DFT results

[MACE-MPA-0 (machine-learned potential)] LuO4Y in Cm, (010) facet, 3.6 Å film: surface energy = 1.19 J/m2
[r²SCAN+rVV10] Al3CoSc2 in P63/mmc, neutral Al-on-Co antisite, 36-atom cell: density of states within about 0.4 eV of the Fermi level = 0.643 states/eV per atom
[sX-LDA] Cl3IPdRb2 in Amm2, (110) facet, 8.2 Å film: ionization energy = 6.24 eV
[MACE-MPA-0 (machine-learned potential)] Ti4Ga5Sn in P4/m: elastic constant C44 = 72.25 GPa, Poisson's ratio (Hill average) = 0.260, longitudinal speed of sound in a polycrystal = 5.146 km/s, transverse speed of sound in a polycrystal = 2.930 km/s, elastic Debye temperature = 380.8 K
[DFT-r2SCAN] Al6Cu3Ru in P3m1, neutral Cu vacancy (site 3 of 3), 30-atom cell: density of states within about 0.4 eV of the Fermi level = 0.236 states/eV per atom
[DFT-HSE06] Cs3La3STe5 in Cm: mean distance from S to its 3 nearest neighbours = 2.898 Å, mean distance from Te to its 3 nearest neighbours = 3.259 Å
[DFT-PBEsol] MgYSc4Se8 in R3m, Cl substituting for Se (next to 1 Mg and 3 Sc), 1 in 16: density of states within about 0.4 eV of the Fermi level = 0.535 states/eV per atom
[MACE-MPA-0 (machine-learned potential)] Ba2S3SeZn2 in Pm: bulk modulus = 22 GPa
[WC] IrSn2 in Fm-3m, (311) surface, 7.7 Å film: density of states within about 0.2 eV of the Fermi level = 0.748 states/eV per atom
[DFT-PBEsol] Co2IrMo in P4/mmm, neutral Ir-on-Mo antisite, 32-atom cell: density of states within about 0.4 eV of the Fermi level = 1.063 states/eV per atom, spin polarisation near the Fermi level = 1.88 %, net spin moment of the cell = 6.764 μB, largest spin moment on one atom = 0.488 μB
[DFT-PBEsol] Ga4GeSb2Te in I-42m, Al substituting for Ga, 1 in 16: substitution energy = 0.02 eV
[DFT-r2SCAN] As2Ti6Zn in P31m, neutral As vacancy, 54-atom cell, from the pure elements: defect formation energy = 4.62 eV
[r²SCAN+rVV10] MgLaIrSi2 in I-4m2, (100) surface, 8.2 Å film: work function = 3.68 eV
[DFT-r2SCAN] AsGa3InSb3 in Pmm2, neutral Sb vacancy (site 2 of 3), 32-atom cell: calculated gap between filled and empty levels = 0.000 eV
[rev-vdW-DF2] Ni2S3Sn in P-3m1 (remark: doubtful: it includes the strain energy of another functional's geometry): energy of formation = -0.48 eV/atom
[DFT-r2SCAN] TiCu2Ga in Fm-3m, Zn substituting for Cu, 1 in 16: lattice constant a = 5.976 Å, mean distance from the doped site to its 8 nearest neighbours = 2.625 Å, change in volume per atom = 0.659 %
[DFT-HSE06] BInN2 in I-42d, (110) facet, 7.9 Å film: mean distance to the nearest neighbour = 1.686 Å, distance between the film's outermost nuclei = 6.937 Å, shortest distance between two atoms = 1.456 Å
[DFT-PBEsol] HgTi, thin film exposing the (101) face, about 14 Å thick, with Pd for the outermost Hg (remark: doubtful): work function = 4.24 eV
[DFT-PBEsol] IrMn2N in P-6m2, (11-20) facet, 9.2 Å film (remark: doubtful): density of states within about 0.2 eV of the Fermi level = 0.929 states/eV per atom, spin polarisation near the Fermi level = 6.57 %, largest spin moment on one atom = 2.561 μB
[PET-OMat-S (machine-learned potential)] Rb2CuCl2Br2 in Cmce: volume = 32.1 Å³/atom; vs lab value: volume 30.52 Å³/atom (diffraction)
[optB86b-vdW] beta-zinc diphosphide, Al substituting for Zn (site 1 of 2), 1 in 8 (remark: doubtful: it includes the strain energy of another functional's geometry): substitution energy = 0.24 eV
[DFT-r2SCAN] BaAu2O2 in I41/amd, neutral H interstitial, 30-atom cell, from the pure elements: defect formation energy = 0.73 eV
[MACE-MPA-0 (machine-learned potential)] AlCoNb in Pnma: shear modulus (Hill average) = 40.45 GPa, Young's modulus (Hill average) = 112.8 GPa, Poisson's ratio (Hill average) = 0.394, longitudinal speed of sound in a polycrystal = 5.802 km/s, transverse speed of sound in a polycrystal = 2.429 km/s, elastic Debye temperature = 335.9 K
[DFT-r2SCAN] Au3Co2Hf3 in P-62m: density of states within about 0.4 eV of the Fermi level = 0.595 states/eV per atom
[r²SCAN+SOC] CaPd2Sc2 in P4/mbm, neutral H interstitial defect, 30-atom cell: density of states within about 0.4 eV of the Fermi level = 0.746 states/eV per atom
[r²SCAN+SOC] K3Sb2 in C2/c: density of states within about 0.4 eV of the Fermi level = 0.648 states/eV per atom
[MS1] Sc2C in P-3m1, W substituting for Sc, 1 in 18 (remark: doubtful: it includes the strain energy of another functional's geometry): substitution energy = 1.32 eV
[DFT-PBEsol] full-Heusler GeRu2Ti, (110) facet, 6.4 Å film: work function = 4.47 eV
[optB88-vdW] Al3Ca2Pt in R-3m, Mg substituting for Ca, 6.25% Mg: density of states within about 0.4 eV of the Fermi level = 0.459 states/eV per atom
[DFT-r2SCAN] CaZn11 in I41/amd, Al substituting for Zn (site 3 of 3), 1 in 22: substitution energy = 0.15 eV
[DFT-r2SCAN] FH2ORb in Pnma: calculated smallest direct gap = 6.178 eV
[HSE12s] PtRu in R-3m, (10-11) facet, 9.3 Å film: calculated band gap = 0.00 eV